First-principles data

intermetallic ZrCoNiZn (F$\bar{4}$3m), under uniaxial strain of +1% in the [111] direction / r2SCAN / volume 13.7 Å³/atom
Pd2Al (Cmc21) / r2SCAN-L / volume 15.2 Å³/atom
4H-zinc sulfide (P6$_3$mc), under uniaxial strain of +1% in the [11$\bar{2}$0] direction / PBEsol / volume 19.3 Å³/atom; vs experimental value: unstrained ZnS (4-layer polytype, P63mc): volume = 19.81 Å³/atom (diffraction)
AlAsGa$_3$N$_3$ (P3m1) / PBEsol / volume 13.5 Å³/atom
intermetallic MoRuAu (I4mm) / LAK / volume 16.5 Å³/atom
intermetallic Ti$_4$In (Immm) / PBEsol / volume 17.5 Å³/atom
AlBGa$_2$P$_4$ (Amm2) / rev-vdW-DF2 / volume 18.4 Å³/atom
indium gallium aluminum antimonide (In$_2$GaAlSb$_4$) (I$\bar{4}$2m) / r2SCAN / volume 32.1 Å³/atom
As$_5$Ga$_6$Sb (P3m1) / GFN1-xTB (tight binding) / volume 24.9 Å³/atom
scandium cobalt boride (ScCo$_3$B$_2$) (P6/mmm), under uniaxial strain of +3% in the [11$\bar{2}$0] direction / HSE06 / volume 10.1 Å³/atom; vs experimental value: unstrained ScCo3B2 (P6/mmm): volume = 10.27 Å³/atom (diffraction)
intermetallic Ti$_8$ZnPt$_3$ (C2/m) / r2SCAN / volume 15.9 Å³/atom
τ-manganese aluminum / AM05 / volume 12.7 Å³/atom
scandium indium aluminum nitride (Sc$_2$InAlN$_4$) (R$\bar{3}$m), under uniaxial strain of -1% in the [0001] direction / PET-MAD-S 1.6 (machine-learned potential) / volume 10.8 Å³/atom
Ga$_2$InPd$_3$Rh$_3$Zn$_3$ (Cmm2), P = 8 GPa / r2SCAN / volume 13.7 Å³/atom
intermetallic La$_3$Al$_2$ (Immm) / PET-OMat-S (machine-learned potential) / volume 29.4 Å³/atom
intermetallic Ta$_2$IrAl$_3$ (P6$_3$/mmc) / HSE06 / volume 15.2 Å³/atom
cadmium lead telluride (Cd$_3$PbTe$_4$) (Pmm2) / r2SCAN / volume 38.2 Å³/atom
Heusler Co$_2$GeMn, P = 7.5 GPa / PBEsol / volume 10.9 Å³/atom
Sc2HgSe2Te2 (No. 5) / N12 / volume 32.9 Å³/atom
Sr2Hf3O8 (C2/m) / HSE06 / volume 15.2 Å³/atom
AlB$_3$N$_4$ (P$\bar{4}$3m), P = 4 GPa / PBEsol / volume 6.9 Å³/atom
Er2BiN2 (I4/mmm) / SevenNet-l3i5 (machine-learned potential) / volume 18.1 Å³/atom
intermetallic IrAl$_5$ (Pmmm), +2.4% (010) biaxial strain / r2SCAN / volume 15.3 Å³/atom
cubic boron arsenide, under uniaxial strain of -2% in the [001] direction / PET-OMAD-S+D3(BJ) (machine-learned potential) / volume 13.2 Å³/atom; vs experimental value: unstrained BAs (F-43m): volume = 13.63 Å³/atom (diffraction)
Pb$_6$SSe$_3$Te$_2$ (C2/m) / PET-OMAD-S (machine-learned potential) / volume 29.6 Å³/atom
CsBrF$_6$ (cesium hexafluorobromate) (R$\bar{3}$m), +0.75% (11$\bar{2}$0) biaxial strain / HISS+SOC / volume 20.2 Å³/atom; vs experimental value: unstrained CsBrF6 (R-3): volume = 17.48 Å³/atom (diffraction)
gold indium antimonide (Au$_5$InSb) (P4/mmm) / optB86b-vdW / volume 20.4 Å³/atom
ZrPt2Zn (Fm-3m) / rSCAN / volume 16.6 Å³/atom
intermetallic BaCaSr$_2$Au$_8$ (C2/m) / PBEsol / volume 24.4 Å³/atom
HfGaAl (Imma) / PET-OMat-S (machine-learned potential) / volume 17.1 Å³/atom
intermetallic CaScCu$_2$Pb$_2$ (P$\bar{3}$m1), +0.5% (0001) biaxial strain / PBEsol / volume 21.5 Å³/atom
TlLiMg3O4 (Cm) / LDA / volume 12.0 Å³/atom